Simulation summary

At the r2SCAN level, InAu<sub>4</sub>Pd<sub>5</sub> in Cmmm, #65 shows a theoretical band gap of 0.00 eV.
At the r2SCAN+rVV10 level, Pt<sub>3</sub>MnSe<sub>7</sub> in P-3, #147 shows a theoretical band gap of 0.26 eV.
At the r2SCAN level, ZnCdGe<sub>2</sub>N<sub>4</sub> in I-4, #82 shows a theoretical band gap of 1.57 eV.
At the r2SCAN level, TiZn<sub>4</sub>MgLi<sub>2</sub>S<sub>8</sub> in P-4, #81 shows a theoretical band gap of 1.38 eV.
At the HSE06 level, ScAgBa<sub>2</sub>O<sub>4</sub> in P4/mmm, #123 shows a theoretical band gap of 3.16 eV.
At the r2SCAN level, GaNb5O12 in P-1 shows a theoretical band gap of 0.20 eV.
At the r2SCAN level, TaO2F in P4/mbm shows a theoretical band gap of 3.46 eV. In experiments on TaO2F (perovskite-type with empty A site, Pm-3m), the band gap is 4.1 eV (powder, diffuse reflectance).
According to r2SCAN, TaZnLiO<sub>4</sub> in Imma, #74 has a theoretical band gap of 2.68 eV.